Ga2TeSe (space group #187) by optPBE-vdW -> shear modulus (Hill average) 14.64 GPa, Young's modulus (Hill average) 36.38 GPa, elastic constant C11 71.42 GPa, elastic constant C12 17.45 GPa, elastic constant C13 9.15 GPa, elastic constant C33 25.57 GPa
Ca4SnP (space group #123) by PBEsol -> density of states within about 0.4 eV of the Fermi level 0.396 states/eV per atom, highest zone-centre vibration of the computed cell 218.2 cm⁻¹
Sr2CoIrIn4 (space group #38) by PET-OMat-S (machine-learned potential) -> volume 24.4 Å³ per atom
BaPt3Ag2 (space group #191) by vdW-DF2 -> formation energy -0.57 eV per atom
BaPdH2 (space group #166) by BEEF-vdW -> elastic constant C13 17.69 GPa, elastic constant C33 33.47 GPa, elastic constant C44 2.96 GPa, Poisson's ratio (Hill average) 0.373, longitudinal speed of sound in a polycrystal 2.768 km/s, transverse speed of sound in a polycrystal 1.246 km/s
Cd2Hg2SeTe3 (space group #160) by r2SCAN -> formation energy -0.41 eV per atom
In2AlGaP3As (space group #8), +0.5% biaxial strain in the (010) plane by r2SCAN -> longest distance from Al to its first shell of neighbours 2.465 Å, strain normal to the (010) plane -0.307 %
CsRbLi2Hg2Se4 (space group #35), on the lattice of CsRbLi2Hg2Te4 by r²SCAN+D3(BJ)-ATM -> mean electronic relative permittivity 3.856, long-wavelength refractive index (mean over directions) 1.964
Cu2GeS2Se (space group #44) by r2SCAN -> lowest optical phonon at the zone centre (negative if imaginary) 68.20 cm⁻¹, mean lattice thermal conductivity at 300 K 4.915 W/(m K), mean lattice thermal conductivity at 300 K with a single isotope of each element 4.950 W/(m K)
SrCO3 (space group #160), -1% uniaxial strain along [1-100] by BEEF-vdW -> volume 13.7 Å³ per atom [lab value: unstrained SrCO3 (Pnma): volume 12.76 Å³/atom (diffraction)]
Zr2PtNiGe2 (space group #115) by PBEsol (remark: without LO-TO splitting) -> highest zone-center phonon frequency 248 cm⁻¹
CdAlNO (space group #26) by DD-RSH-CAM -> calculated smallest direct gap 3.445 eV